| compound | space group | system | theory | remark | result | observed |
|---|---|---|---|---|---|---|
| trigonal Ni2PtSn6 | #162 | - | DFT (r2SCAN) | - | zz component of the Pt electric-field-gradient tensor in its principal axis system 1.46 ×10²¹ V/m²; η of the EFG at Pt 0.00 | - |
| sulvanite Cu3NbSe4 | P-43m | on the r2SCAN structure | G0W0@PBE | - | theoretical E_g^dir 2.81 eV | smallest direct gap 2.45 eV (powder, optical absorption) |
| monoclinic Rb2HgTcCl6 | #12 | - | r2SCAN+rVV10 | - | zz component of the Hg electric-field-gradient tensor in its principal axis system 7.64 ×10²¹ V/m²; η of the EFG at Hg 0.81 | - |
| amorphous Al0.8Mg0.2O1.4/GaN insulator-semiconductor interface | - | - | DFT (r2SCAN) | a learned potential made the glass | density of the dielectric 2.905 g/cm3; electronic dielectric constant of the gate insulator 2.667 | - |
| tetragonal FeRh6Ir | #123 | - | r2SCAN + SOC | - | anisotropy constant K -1.08 MJ/m³; E_MAE -0.74 meV per magnetic atom | - |
| cubic CuAlCr4Te8 | #216 | neutral Cr-site vacancy, Cr-rich | r2SCAN+rVV10 | ends as Al on Cr's site, 4.7 Å from a vacancy of Al | defect formation energy 1.45 eV | - |
| monoclinic Ca2MnRh2 | #15 | - | r2SCAN + SOC | - | orbital moment per Mn atom for M ∥ [1 0 0.95] 0.024 μB; μ_orb of Mn (spins ∥ b) 0.026 μB | - |
| monoclinic Ca4Ta2O9 | #14 | W atom occupying a Ta lattice site, site 4e at 0.33 0.51 0.16, in the growth that favours it most | r2SCAN with HSE06 band edges | further charges may be stable | formation energy (E_F = E_g/2) -0.67 eV | - |
| cubic ScCo3B | #221 | - | r2SCAN + SOC | - | anisotropy constant K -0.36 MJ/m³; E_MAE -0.043 meV per magnetic atom | - |
| a-In–Ge–Te–Se (11 at.% In, 44 at.% Ge, 19 at.% Te and 26 at.% Se) | - | - | r2SCAN with HSE06's shift | a learned potential made the glass; this method failed a lab check: Tauc gap, between like materials | theoretical Tauc optical gap 0.409 eV | - |
| monoclinic Tl3RhPa2Se6 | #12 | - | hybrid DFT (HSE06) | - | maximum absolute site-projected moment within Pa spheres 0.95 μB | - |
| orthorhombic Ba2Ir3 | #64 | - | DFT (r2SCAN) | - | daylight transmittance of a 10 nm film 24 % | - |
| Lu3Mg/amorphous SiO2 stack | - | - | DFT (r2SCAN) | a learned potential made the glass; the effective work function missed its lab check | work of adhesion W_ad for rigid separation 2.743 J m⁻² | - |
| tetragonal Sr2IrInN | #123 | 193Ir Mössbauer spectrum | DFT (r2SCAN) | - | iridium quadrupole splitting Δ -7.46 mm/s; zz component of the Ir electric-field-gradient tensor in its principal axis system -48.4 ×10²¹ V/m²; η of the EFG at Ir 0.00 | - |
| La2CoNiC | P4/mmm | - | r2SCAN + SOC | - | orbital magnetic moment of nickel with spins along c 0.026 μB | - |
| orthorhombic-I hafnia | - | Ni atom occupying a Hf lattice site, in the growth that favours it most | r2SCAN with HSE06 band edges | further charges may be stable | charge-state +4 formation energy (E_F at the VB maximum) -0.41 eV; charge-state +3 formation energy (E_F at the VB maximum) 0.13 eV; charge-state +2 formation energy (E_F at the VB maximum) 0.84 eV; charge-state +1 formation energy (E_F at the VB maximum) 2.31 eV; charge-state 0 formation energy (E_F at the VB maximum) 3.07 eV; charge-state -1 formation energy (E_F at the VB maximum) 4.53 eV | - |